Experimentally, SiO2 (phase not stated) has a mean surface energy of 0.2577 J/m² (powder, filler surface in air, sum of dispersion and polar components, gravimetric wetting measurement). We ran PBEsol on the rutile-type SiO2(100) surface (8.4-Å-thick slab) and found that its surface energy is 1.29 J/m².
When the hexagonal La1 Ni4 Sn2 Y1(11-20) surface (P-6m2) (10.9-Å-thick slab) is calculated with vdW-DF (remark: doubtful: it includes the strain energy of another functional's geometry), the surface energy is 1.28 J/m².
We ran r²SCAN+SOC on In_Au in hexagonal Au1 Ba1 Ge1 (P63/mmc) (sublattice concentration 1/8) (remark: doubtful: it includes the strain energy of another functional's geometry) and found that its substitution energy is 0.02 eV.
When V_Ca^{×} (next to 11 Au and 5 Sn) in triclinic Au8 Ca3 Sn3 (P-1) (calculated in a cell of 28 atoms) is calculated with r²SCAN, the mean outward shift of the defect site's first shell of neighbours is -0.003 Å and the largest shift of a host atom is 0.349 Å.
We ran r²SCAN+rVV10 on an atomically thin sheet of triclinic I2 Nb1 S1 Se1 (P-1) (2 ML) and found that its computed smallest direct gap is 1.694 eV.
We ran PBEsol on a thin film exposing the (11-20) face of Ce1 Cu2 Li1 P2 (slab thickness of about 8 Å) and found that its spin polarisation near the Fermi level is 85.15 % and its largest spin moment on one atom is 0.880 μB.
We ran r²SCAN+rVV10 on tetragonal Al2 Ni1 Ru2 (P4/m) and found that its density of states within about 0.4 eV of the Fermi level is 0.572 states/eV per atom.
We ran HSE06+D3 on an atomically thin sheet of orthorhombic Ge1 S1 Se3 Zr1 (Cmc21) (2 ML) and found that its electron affinity is 3.88 eV.
When orthorhombic Ba2 Ga4 Mg1 Zn3 (C222) is calculated with HSE06, the density of states within about 0.4 eV of the Fermi level is 0.442 states/eV per atom.
We ran r²SCAN on rhombohedral Cd1 Hg4 Se2 Te3 (R3m) and found that its lattice constant a is 4.545 Å, its lattice constant c is 55.53 Å, its density is 7.298 g/cm³, its mean distance to the nearest neighbour is 2.756 Å and its shortest distance between two atoms is 2.673 Å.
When Nb_Sc (14-fold site) in orthorhombic Mg5 Sc3 (Cmmm) (sublattice concentration 1/12) is calculated with r²SCAN, the substitution energy is 1.29 eV.
When H_i^{×} in hexagonal Ga1 Mg14 Zn1 (P-6m2) (pure-element reservoirs, 48-atom supercell) is calculated with HSE06 (remark: doubtful: it includes the strain energy of another functional's geometry), the formation energy is 0.25 eV.
We ran HSE06 on V_Rh^{×} in tetragonal Ga4 Pt1 Rh1 (P4/mmm) (calculated in a cell of 48 atoms) and found that its density of states within about 0.4 eV of the Fermi level is 0.373 states/eV per atom.
We ran r²SCAN+SOC on Mo_V in Cr3Si-type V3Ni (sublattice concentration 1/24) and found that its density of states within about 0.4 eV of the Fermi level is 1.278 states/eV per atom.
When tetragonal Bi1 Li1 Sr1 (P4/nmm) is calculated with r²SCAN, the shear modulus (Hill average) is 23.21 GPa, the Young's modulus (Hill average) is 56.00 GPa, the elastic constant C11 is 69.77 GPa, the elastic constant C12 is 12.07 GPa, the elastic constant C13 is 20.95 GPa and the elastic constant C33 is 42.55 GPa.
We ran r²SCAN+SOC on the hexagonal Cu4 Hf3 Si2(10-10) surface (P-62m) (16.2-Å-thick slab) (remark: doubtful: it includes the strain energy of another functional's geometry) and found that its surface energy is 2.38 J/m².
We ran r²SCAN on FeMnPtPd2Ni3 (Pm) and found that its volume is 13.1 Å³ per atom.
When rhombohedral Ga4 Ni3 Sr3 (R3m) is calculated with PET-OMat-S (machine-learned potential), the elastic constant C44 is 27.22 GPa, the Poisson's ratio (Hill average) is 0.310, the longitudinal speed of sound in a polycrystal is 4.034 km/s, the transverse speed of sound in a polycrystal is 2.117 km/s and the elastic Debye temperature is 252.1 K.
When the (110) surface of Sr2CaBN3 (P4/mmm) (10.4 Å film) is calculated with PBEsol, the ionization potential is 2.65 eV.
When InB4N5 (Cm) is calculated with PET-OMat-S (machine-learned potential), the volume is 7.5 Å³ per atom.
We ran PBEsol on triclinic Cu13 Pt2 (P-1) and found that its volume is 11.9 Å³ per atom.
When HfTiN2Se (C2/m) is calculated with r²SCAN, the formation energy is -1.68 eV per atom.
When cubic Ag1 Cr4 S8 Zn1 (F-43m) is calculated with mBEEF, the density of states within about 0.4 eV of the Fermi level is 0.300 states/eV per atom, the spin polarisation near the Fermi level is 66.62 % and the largest spin moment on one atom is 3.013 μB.
We ran HSE06+D3(BJ) on Ga_Sn (site 1 of 2) in trigonal Hf1 Pt1 Se8 Sn2 (P3m1) (sublattice concentration 1/6) (remark: doubtful: it includes the strain energy of another functional's geometry) and found that its substitution energy is 0.62 eV.
We ran HSE06 on the rhombohedral Co6 Nb5 Ta2(10-11) surface (R-3m) (12.6-Å-thick slab) and found that its computed band gap is 0.00 eV.
We ran MACE-MPA-0 (machine-learned potential) on the (001) surface of CeO (Fm-3m) (12.3 Å film) and found that its surface energy is 0.93 J/m².
In the lab, Cu3 Nb2 O8 (P-1) shows a band gap of 2.5 eV (film, 145 nm, 295 K, UV-vis absorption edge). We ran r²SCANh on Lu_Nb in triclinic Cu3 Nb2 O8 (P-1) (sublattice concentration 1/4) (remark: not the ground state; doubtful: the cell isn't fully relaxed) and found that its computed widest gap near the Fermi level is 1.395 eV, its computed gap between filled and empty levels is 1.395 eV, its net spin moment of the cell is 4 μB and its largest spin moment on one atom is 0.732 μB.
We ran r²SCAN+rVV10 on V_O^{×} (site 2 of 4) in tetragonal Nb1 O4 Ta1 (I41) (pure-element reservoirs, 24-atom supercell) and found that its formation energy is 5.88 eV.
When the monoclinic Co1 Ge2 Zr2(010) surface (C2/m) (7.9-Å-thick slab) is calculated with r²SCAN+rVV10, the density of states within about 0.2 eV of the Fermi level is 0.809 states/eV per atom.
When V_Nb^{×} (site 5 of 5) in monoclinic Hf1 Nb11 (C2/m) (36-site supercell, μ_Nb at the Nb-rich limit) is calculated with PBEsol, the formation energy is 2.78 eV.
When triclinic Br3 Cl3 Hg1 In1 Tl1 (P1) is calculated with SevenNet-l3i5 (machine-learned potential), the volume is 35.4 Å³ per atom.
We ran vdW-DF-cx on Sn_Bi (site 3 of 4) in triclinic Bi4 S2 Sb2 Te7 (P1) (sublattice concentration 1/8) (remark: doubtful: it includes the strain energy of another functional's geometry) and found that its substitution energy is 0.13 eV.